First-principles data

Compound	Space group	System	Method	Remark	Result	experimental value
SeO3	P-421c	at 2 GPa	rev-vdW-DF2	-	atomic volume 14 A^3/atom	SeO3 (P-421c) at ambient pressure: volume = 15.32 Å³/atom (diffraction)
Mn₄FeAl₅	P4/mmm	-	GGA-PBEsol	-	magnetic moment per atom 0.9 Bohr magnetons per atom	-
VGeO4	Pmmn	-	LDA+U	doubtful: it includes the strain energy of another functional's geometry	energy difference ΔE with respect to the I41md ordered configuration -0.394 meV per atom	-
CoPt₂Pd₅	I4/mmm	-	EAM (force field)	-	G_H 65.09 GPa; E_VRH 178.8 GPa; elastic modulus C11 291.4 GPa; elastic modulus C12 213.3 GPa; elastic modulus C13 207.8 GPa; elastic modulus C33 285.2 GPa	-
ilmenite cobalt titanium trioxide	-	-	GGA-PBEsol	not the ground state	crystallographic density D_x 5.179 g/cm^3; average nearest-neighbor distance 1.906 Å; lattice parameter a 5.018 Å; c 13.66 Å; average Co-site bond length (4 nearest neighbors) 2.028 Å	density = 4.986 g/cm³ (ilmenite type, 298 K, X-ray diffraction), a = 5.066, c = 13.918 Å (ilmenite type, 298 K, X-ray diffraction)
LaVO4	I41/a	-	revPBE0	-	calculated minimum direct band gap 5.642 eV	-
Ba₆SiGeO₂	P4/mmm	-	r²SCAN	-	E_form -1.4 eV atom⁻¹	-
LaMnNP	P4/nmm	+3% biaxial strain in the (001) plane	GGA-PBEsol	-	total energy per atom referenced to zero strain 20.56 meV per atom; average in-plane stress (tensile positive) 7.126 GPa	-
InAlSe2	R-3m	-	GGA-PBEsol	-	DOS near E_F (about ±0.2 eV) 0.111 states/eV per atom; G_H 23.83 GPa; E_VRH 62.18 GPa; elastic modulus C11 95.58 GPa; elastic modulus C12 31.23 GPa; elastic modulus C13 33.58 GPa	-
CZGeS	Fmm2	-	HSE	-	atomic volume 19 A^3/atom	-
TaMo3S7Te	P3m1	-	mBEEF	-	calculated VBM–CBM gap 0.0 eV	-
RuNi₂Al₃	P3̄m1	-	GGA-PBEsol	without LO-TO splitting	top zone-centre optical mode 369 cm⁻¹	-
Nb₂WMo	P4/mmm	-	r²SCAN	-	elastic modulus C13 154.7 GPa; elastic modulus C33 390.1 GPa; elastic modulus C44 54.33 GPa; Voigt-Reuss-Hill Poisson ratio ν_VRH 0.352; longitudinal sound velocity v_l (polycrystalline) 5.415 km/s; transverse wave speed c_T in a polycrystalline solid 2.587 km/s	-
Cu₂MgGeSe₄	I4̄	-	PET-OMAD-S (machine-learned potential)	-	G_H 22.83 GPa; E_VRH 60.98 GPa; elastic modulus C11 79.36 GPa; elastic modulus C12 51.43 GPa; elastic modulus C13 52.77 GPa; elastic modulus C33 82.90 GPa	-
C₁₀H₁₀Au₂Cl₂N₂S₂	P1̄	-	r²SCAN+rVV10	-	calculated VBM–CBM gap 2.0 eV	-
Rb₂K₂AuBr₂Cl	P2/m	+3.6% (001) biaxial strain, out-of-plane dimension fixed	r²SCAN	-	calculated VBM–CBM gap 3.6 eV	-
ScMnGe	P4/nmm	-	r²SCAN	-	magnetic moment per atom 1.2 Bohr magnetons per atom	-
Sb4S3Se3	-	sheet	r²SCAN	-	lattice parameter a 3.879 Å; lattice constant b 9.610 Å; average nearest-neighbor distance 2.541 Å; thickness excluding van der Waals radii 7.051 Å; d_min(Se–first shell) 2.633 Å; longest Se–neighbour distance in the first coordination sphere 2.870 Å	-
BeZnGe₂N₄	Ama2	-	LAK	doubtful: it includes the strain energy of another functional's geometry	energy difference ΔE with respect to the I4̄ ordered configuration 70.38 meV per atom	-
MgAlInGeO₆	R3	-	r²SCAN	-	atomic volume 10 A^3/atom	-
Pt2FeCo	Imm2	-	HSE	-	calculated VBM–CBM gap 0.0 eV	-
VFeCoGa	F-43m	+1.6% uniaxial strain along [001]	r²SCAN	doubtful	DOS near E_F (about ±0.2 eV) 0.619 states/eV per atom; average band velocity magnitude at E_F 1.987 10⁵ m/s; DOS spin polarization near E_F 57.50 %; max. atomic spin moment m_s 1.146 Bohr magnetons; total energy per atom referenced to zero strain 1.097 meV per atom; uniaxial stress (tension positive) 1.777 GPa	-
AgPtAu₆	I4/mmm	at the lattice parameters of MgPtAu₆	r²SCAN+rVV10	-	DOS near E_F (about ±0.2 eV) 0.335 states/eV per atom	-
Nb₅CuAl₄	P4/mmm	(110) in-plane biaxial strain of -0.8%	r²SCAN	-	atomic volume 16 A^3/atom	-
LuZnSn	P6₃/mmc	-	r²SCAN	-	DOS near E_F (about ±0.2 eV) 0.398 states/eV per atom	-
Cu₂HfSSe₂	C2/m	-	r²SCAN	-	atomic volume 20 A^3/atom	-
C6Br4F8N2O6	P-1	-	HSE06+D3(BJ)	-	calculated VBM–CBM gap 4.8 eV	-
CdFeC₂O₆	R3̄	ferromagnetic (101̄1) planes stacked antiferromagnetically	HSE	-	magnetic moment per atom 0.0 Bohr magnetons per atom	-
Sc₅Co	C2/m	(001) in-plane biaxial strain of -0.5%	r²SCAN	-	DOS near E_F (about ±0.2 eV) 1.209 states/eV per atom; total energy per atom referenced to zero strain 0.559 meV per atom; average in-plane stress (tensile positive) -0.685 GPa	-
Cr₃As₂O₈	P1̄	at the lattice parameters of Cu₃As₂O₈	HSE	doubtful: two programs disagree under PBEsol	max. atomic spin moment m_s 3.273 Bohr magnetons	-
Sn₃SeTe₂	I4/mmm	[001] axis strained uniaxially by +1%	WC	-	atomic volume 30 A^3/atom	-
In₄NSb₃	R3m	pressurized to 4.5 GPa	r²SCAN	-	lattice parameter a 4.241 Å; c 42.75 Å; crystallographic density D_x 6.274 g/cm^3; average nearest-neighbor distance 2.533 Å; d_min(Sb–first shell) 2.701 Å; longest Sb–neighbour distance in the first coordination sphere 2.785 Å	-